Compound  Symmetry  Case  experimental value  Functional  Remark  Magnetic moment [μB per atom]
Li3Cr3NiO8  R-3m  -  -  DFT (r2SCAN)  -  0.60
Rb2Fe2Si2O7  P-31m  -  -  DFT (r2SCAN)  -  0.61
ScTi2FeO6  R3  -  -  DFT (PBE)  -  0.30
Mo2ReS6  P3m1  biaxially strained by -1.5% in the (0001) plane  -  PBE+D3(BJ)  -  0.00
FeCo2  R3m  +3% biaxial strain in the (10-10) plane  -  DFT (PBEsol)  -  1.93
Re2SeTe3  P3m1  -  -  rSCAN  -  0.30
FeIr2Ni4Ge  P4/mmm  biaxially strained by -1% in the (100) plane  -  DFT (PBE)  -  0.69
NaCr4AgO8  Pmmn  -  -  DFT (r2SCAN)  -  0.71
VO2  I4_1/a  with the lattice vectors of NbO2  -  DFT (PBE)  -  0.33
Mn2HfTiO6  R3  biaxially strained by -1% in the (0001) plane  -  DFT (LDA)  -  0.00
RhCoAl2  C2/m  -  -  DFT (PBE)  not the ground state  0.18
HfMoO4  P2_1/c  -  -  DFT (r2SCAN)  -  0.33
VWSe4  -  isolated sheet  -  vdW-DF-cx  -  0.11
CuFeSeTe  Pmm2  biaxially strained by -1.6% in the (001) plane  -  DFT (LDA)  -  0.00
MnFeAl2Sn2  P-4m2  -3.6% biaxial strain in the (001) plane  -  DFT (PBEsol)  -  0.43
PtFe  R-3m  biaxially strained by -3% in the (0001) plane  unstrained PtFe (L1_0, P4/mmm): saturation moment per atom 1.7 μB (approximate value, magnetometry)  WC  not the ground state  0.00
Co2PbSb3O8  Ama2  -  -  DFT (r2SCAN)  -  0.00
BiCrS2Br2  Pmm2  -  -  DFT (r2SCAN)  -  0.50
tetragonal perovskite SrRuO3  I4/mcm  biaxially strained by +0.5% in the (110) plane  unstrained SrRuO3 (Pnma): saturation moment per atom 0.32 μB  DFT (r2SCAN)  -  0.40
FeCo4  I4/mmm  +2% uniaxial strain along [100], other dimensions held  unstrained Fe0.2Co0.8 (alloy): saturation moment per atom 1.95 μB  DFT (LDA)  -  1.74
KCr3O8  C2/m  spins alternating (010) planes  -  PBE0  -  0.00
WVSe2Te2  P3m1  -  -  DFT (LDA)  -  0.11
Cs3V2CrF12  Amm2  -  -  DFT (PBEsol)  -  0.39
CaTiCd4Sb4  P2/m  -  -  DFT (PBE)  -  0.18
Co3Si  P6_3/mmc  (0001)-layered antiferromagnetic order  -  DFT (r2SCAN)  -  0.00
Ce3Tl  Pm-3m  +3% biaxial strain parallel to (001), zero out-of-plane strain  -  DFT (PBEsol)  -  0.72
VSn2S6  P-3m1  uniaxial [11-20] strain of -3%, laterally clamped  -  PBE+D3(BJ)  -  0.11
CoPtCu2  Pmmm  -  -  DFT (PBEsol)  -  0.50
Ge2VSbS5  P3m1  -  -  r2SCAN+rVV10  -  0.22
PbGdV2O5  P4/mmm  -  -  DFT (PBEsol)  doubtful  0.50
FeNi2  I4/mmm  -  FeNi2 (alloy, Fm-3m): saturation moment per atom 1.444 μB (2 K, SQUID)  DFT (PBEsol)  -  1.24
EuPdPtAs2  P4/nmm  biaxially strained by -3% in the (001) plane  -  DFT (PBE)  -  1.36